{"formula": "LiBiS2", "sg": "R-3m, rhombohedral", "xc": "RPBE", "computed smallest direct gap [eV]": 1.484}
{"formula": "La2YAl3O9", "sg": "Cmmm, orthorhombic", "xc": "PBE0@PBE", "computed smallest direct gap [eV]": 5.989}
{"formula": "ordered MgS0.5Se0.5", "sg": "P4/mmm, tetragonal", "case": "-0.75% uniaxial strain along [110]", "xc": "DFT (LDA)", "computed smallest direct gap [eV]": 2.104}
{"formula": "magnesium germanium nitride", "sg": "P3m1, trigonal", "case": "+1% biaxial strain in the (0001) plane, other dimensions held", "xc": "DFT-PBE", "remark": "doubtful: the gap is so narrow that the bands may be crossed or inverted", "computed smallest direct gap [eV]": 0.021, "expt.": "MgGeN2 (Pna21): band gap = 4.28 eV (film, optical transmittance)"}
{"formula": "Ga5AlN6", "sg": "R3, rhombohedral", "xc": "PBE+D3", "computed smallest direct gap [eV]": 2.086}
{"formula": "half-Heusler yttrium platinum antimonide", "xc": "PBE0", "computed smallest direct gap [eV]": 1.698, "expt.": "band gap = 0.16 eV (high-temperature resistivity)"}
{"formula": "rosiaite-type calcium metaantimonate", "case": "+2.25% uniaxial strain along [1-100]", "xc": "HSE06@PBE", "computed smallest direct gap [eV]": 4.723}
{"formula": "rutile titania", "sg": "P4_2/mnm, tetragonal", "case": "-2% biaxial strain in the (001) plane", "xc": "GW (G0W0@PBE)", "computed smallest direct gap [eV]": 3.272, "expt.": "unstrained TiO2 (rutile, P42/mnm): smallest direct gap = 3.2 eV"}
{"formula": "Cs2Pb2Br3I3", "sg": "Cmmm, orthorhombic", "case": "+1.5% biaxial strain in the (010) plane", "xc": "LAK", "computed smallest direct gap [eV]": 2.069, "expt.": "Cs2Pb2Br3I3 (alloy, Pnma): band gap = 2.17 eV (film, 295 K, optical absorption)"}
{"formula": "MgPb2S2Se", "sg": "Immm, orthorhombic", "xc": "DFT (LDA)", "computed smallest direct gap [eV]": 1.171}
{"formula": "BaAl2HfO6", "sg": "R32", "xc": "HSE03", "computed smallest direct gap [eV]": 4.564}
{"formula": "MgInAlO4", "sg": "R3m, rhombohedral", "xc": "DFT-PBEsol", "computed smallest direct gap [eV]": 2.784}